Calculated properties

Task: estimate the r2SCAN+rVV10 result for InBeI3 (Pmma).
Answer: theoretical energy gap 2.21 eV

Task: estimate the r2SCAN result for Sc2GeN2 (P4/nmm) (non-spin-polarized).
Answer: theoretical energy gap 0.00 eV

Task: estimate the r2SCAN result for IrScLaSrSiO3 (P4/nmm).
Answer: theoretical energy gap 0.00 eV

Task: estimate the HSE06 result for TiLiIO6 (R-3).
Answer: theoretical energy gap 3.98 eV

Q: What does r2SCANh give for Ag3SBr (Cmcm)?
A: The theoretical energy gap is 1.46 eV.
In the lab, Ag3SBr (cubic anti-perovskite, Pm-3m) shows a band gap of 0.97 eV (film, photothermal deflection spectroscopy).

Q: What does HSE06 give for K2MgTe2 (Ibam)?
A: The theoretical energy gap is 3.16 eV.

Q: What does r2SCANh give for Cd7PtMg8Si16P32 (P-4)?
A: The theoretical energy gap is 1.19 eV.

Q: What does r2SCAN give for Ta7WGe16 (P222)?
A: The theoretical energy gap is 0.00 eV.

Q: What does HSE06+D3 give for ordered Cs4Ta0.5Nb0.5AsS3 (P1)?
A: The theoretical energy gap is 2.56 eV.

Q: What does HSE06 give for hermannroseite (CaCuPO5H)?
A: The theoretical energy gap is 3.83 eV.

Q: What does HSE06 give for HfCu2CaO4 (Pnnm)?
A: The theoretical energy gap is 3.80 eV.

Task: estimate the HSE06 result for TaBa4N4 (P-1).
Answer: theoretical energy gap 0.55 eV

Task: estimate the r2SCAN+rVV10 result for 2H-VTe2 (P63/mmc).
Answer: theoretical energy gap 0.09 eV

Task: estimate the r2SCAN result for Al2Mg7Ag3Te12 (I-42m).
Answer: theoretical energy gap 0.00 eV

Q: What does HSE06 give for Rb2TiO4H2 (C2/c)?
A: The theoretical energy gap is 5.49 eV.

Task: estimate the r2SCAN result for CaTiAl4 (P4/nmm).
Answer: theoretical energy gap 0.00 eV